Task: estimate the r²SCAN result for Mn3Ru (Cmcm).
Answer: maximum local moment m_max 3.65 μB, magnetisation μ0M 0.82 T, modulus of the electron spin polarization P(EF) 20 % and energetic preference for ferromagnetism over the lowest-lying alternative ordering -375 meV per magnetic atom

Q: What does r²SCAN give for a (101)-oriented surface of L10 MnPd?
A: The hydrogen adsorption energy calculated with the r²SCAN functional is -0.43 eV, the oxygen adsorption energy calculated with the r²SCAN functional is -0.51 eV and the difference in adsorption energies (H minus O) at the r²SCAN level is 0.08 eV.

Q: What does r²SCAN give for the (010) surface of Ca2Au3 (Immm)?
A: The E_surf is 0.82 J m-2.

Q: What does r²SCAN+rVV10 give for Ba6AgIn3 (P2_1/m, #11)?
A: The modulus of elasticity in shear is 10 GPa and the Young modulus is 25 GPa.

Task: estimate the r²SCAN+DMFT at 600 K result for Mo2O4(PO4) (P2_12_12_1, #19) (double counting: following, kelvin: 600).
Answer: relative DMFT spectral weight of the magnetic ions at the poorer gap edge (taken as 0 for no gap or a gap set by a wide band) 0.00 %

Q: What does DD-RSH-CAM give for orthorhombic magnesium germanium nitride (Pna2_1, #33)?
A: The calculated electronic band gap from the dielectric-dependent range-separated hybrid DD-RSH-CAM is 4.88 eV.
Measurements on MgGeN2 (Pna21) find a band gap of 4.28 eV (film, optical transmittance).

Task: estimate the r²SCAN result for RbTl3O5 (Pnma, #62).
Answer: mass density 8.52 g cm⁻³, energy relative to competing phases -5 meV atom⁻¹ and cohesive energy 3.29 eV/atom

Q: What does r²SCAN+rVV10 give for Rb2AgVS4 (Fddd, #70)?
A: The modulus of elasticity in shear is 10 GPa and the Young modulus is 25 GPa.

Task: estimate the r²SCAN+rVV10 result for LaVSb3 (Pbcm, #57).
Answer: E_form -0.74 eV/atom

Task: estimate the HSE06 result for La7Cu16CoO32 (P1) (remark: the magnetic order is undecided).
Answer: total magnetic moment per atom 0.07 μ_B/atom

Q: What does r²SCAN give for VFe4 (Fmmm, #69)?
A: The maximum local moment m_max is 2.75 μB, the magnetisation μ0M is 0.00 T, the modulus of the electron spin polarization P(EF) is 0.00 % and the energetic preference for ferromagnetism over the lowest-lying alternative ordering is -10 meV per magnetic atom.

Task: estimate the r²SCAN result for Zr2PTe (R3m).
Answer: elongation of the crystal's equilibrium form 1, equilibrium morphology flatness 1.254, area fraction of the dominant facet family in the Wulff shape 88 %, ⟨γ⟩_Wulff 0.79 J m-2, formation energy ΔEf for a 5 nm crystallite -1.145 eV/atom and sphericity (Wulff construction) 0.83

Q: What does LDA give for a (10-10)-oriented surface of Hf5NiSn3 (P6_3/mcm, #193) (spin-paired calculation)?
A: The E_surf is 1.54 J m-2.

Task: estimate the HSE06 result for InAlP2 (P-4m2, #115).
Answer: total magnetic moment per atom 0.00 μ_B/atom

Q: What does r²SCAN give for V6AuAl (Pm-3, #200)?
A: The maximum local moment m_max is 1.03 μB, the magnetisation μ0M is 0.00 T, the modulus of the electron spin polarization P(EF) is 0.00 % and the energetic preference for ferromagnetism over the lowest-lying alternative ordering is -13 meV per magnetic atom.

Q: What does r²SCAN give for bixbyite indium oxide (gap: HSE06, wavelength: 589, thickness: 500)?
A: The calculated Kane energy at the minimum direct band gap is 0.00 eV.